Computed values

InAl(BO3)2 [R-3] was studied in AFQMC on the volume (against r2SCAN), where its relative AFQMC correction to the equilibrium volume equals -0.4 %.
Ga-jadeite (NaGaSi2O6) was studied in PBE, where its calculated bandgap energy equals 4.2 eV.
EuAc3O4Se2 [P3m1] was studied in r2SCAN, where its ρ_calc equals 7.94 g cm⁻³, its atomisation energy per atom equals 6.10 eV atom⁻¹ and its N(EF) equals 0.37 per eV per atom.
Lu2Fe15Al2 [R-3m] was studied in PBE, where its maximum local magnetic moment equals 2.13 μB, its saturation magnetization equals 1.28 T, its absolute DOS spin polarization at EF equals 24 % and its E(lowest non-FM order) − E(FM) equals 46 meV per magnetic atom.
NaGaO2 [Fd-3m] was studied in r2SCAN, where its shear elastic modulus equals 95 GPa and its E-modulus equals 235 GPa.
CsNaRe2O8 [P-3m1] was studied in r2SCAN, where its ρ_calc equals 4.28 g cm⁻³ and its atomisation energy per atom equals 5.30 eV atom⁻¹.
ZrSiSb [Cmcm] was studied in r2SCAN, where its formation energy from the elements equals -0.4 eV atom⁻¹.
Eu2Si [Pnma] was studied in PBE, where its maximum local magnetic moment equals 6.82 μB, its saturation magnetization equals 1.88 T, its absolute DOS spin polarization at EF equals 98 % and its E(lowest non-FM order) − E(FM) equals 28 meV per magnetic atom.
Be2As2O7 [Cmmm] was studied in HSE06, where its calculated direct gap Eg^dir equals 3.50 eV.
Cs2PdF4 [I4/mmm] was studied in r2SCAN, where its calculated direct gap Eg^dir equals 1.86 eV.
SrNb2O4 [Pmc21] was studied in PBE, where its formation energy from the elements equals -2.6 eV atom⁻¹.
GdMg4Au4 [I4/mmm] was studied in r2SCAN, where its ρ_calc equals 10.02 g cm⁻³, its atomisation energy per atom equals 3.33 eV atom⁻¹ and its N(EF) equals 0.37 per eV per atom.
Within r2SCAN, CrV2Se3 [P63/mcm] is found to have an atomic volume of 19 Å³/atom.
Pb3S2I2 [C2/m] was studied in HSEsol, where its net magnetization equals 0.0 μ_B/atom.
Cd3(AsO4)2 [P-1] was studied in r2SCAN, where its atomic volume equals 14 Å³/atom. In experiments on Cd3(AsO4)2 (P21/c), the volume is 13.91 Å³/atom (diffraction).
Within HSEsol, Cs2AlH3 [P63mc] is found to have a formation energy from the elements of -0.2 eV atom⁻¹.
BeP2N4 [I-42d] was studied in PBE, where its atomic volume equals 9 Å³/atom.
Within PBE, GaAl3O6 [R3] is found to have a shear elastic modulus of 127 GPa and an E-modulus of 320 GPa.
Within r2SCAN+U, Rb3Cr4F12 [R-3m] is found to have a maximum local magnetic moment of 3.21 μB, a saturation magnetization of 0.62 T and an E(lowest non-FM order) − E(FM) of 3 meV per magnetic atom.
Within r2SCAN, MnV2S4 [C2/m] (remark: the magnetic order is undecided) is found to have a maximum local magnetic moment of 4.19 μB, a saturation magnetization of 0.00 T and an E(lowest non-FM order) − E(FM) of -55 meV per magnetic atom.
Within r2SCAN, ThCuPO [P4/nmm] is found to have a ρ_calc of 9.04 g cm⁻³, a decomposition energy ΔEd (compound minus competing phases) of -47 meV atom⁻¹, an atomisation energy per atom of 6.20 eV atom⁻¹ and a N(EF) of 0.03 per eV per atom.
Fe6AlSi [P4/mmm] was studied in PBE, where its ρ_calc equals 7.11 g cm⁻³, its decomposition energy ΔEd (compound minus competing phases) equals 1 meV atom⁻¹, its atomisation energy per atom equals 4.94 eV atom⁻¹ and its N(EF) equals 0.71 per eV per atom.
Within r2SCAN+rVV10, TlRh2SbO6 [C2/m] is found to have a B0 of 69 GPa.
Within r2SCAN+U, ZnFeF4 [Cmmm] is found to have a net magnetization of 0.0 μ_B/atom.
KLu2F7 [Cmmm] was studied in HSE06, where its calculated bandgap energy equals 9.1 eV.
Cs4PdSn4 [C2/c] was studied in PBE, where its calculated bandgap energy equals 0.7 eV.
Li5Yb2SnBi2 [I4mm] was studied in r2SCAN+rVV10, where its ρ_calc equals 6.88 g cm⁻³, its atomisation energy per atom equals 2.81 eV atom⁻¹ and its N(EF) equals 0.861 per eV per atom.
Be(BF4)F [P212121] was studied in DD-r2SCANH, where its calculated bandgap energy equals 15.5 eV.
CuTa3S6 [P63/mcm] was studied in r2SCAN+rVV10, where its formation energy from the elements equals -1.1 eV atom⁻¹.
Within r2SCAN+U+rVV10, CsCoO2 [C2/c] is found to have a formation energy from the elements of -1.3 eV atom⁻¹.
ScVNi2Sb2 [I-42d] was studied in r2SCAN, where its ρ_calc equals 7.06 g cm⁻³, its decomposition energy ΔEd (compound minus competing phases) equals 44 meV atom⁻¹, its atomisation energy per atom equals 4.43 eV atom⁻¹ and its N(EF) equals 0.46 per eV per atom.
NaNiF3 [Cmcm] was studied in PBE, where its ρ_calc equals 3.96 g cm⁻³, its decomposition energy ΔEd (compound minus competing phases) equals 22 meV atom⁻¹ and its atomisation energy per atom equals 3.99 eV atom⁻¹.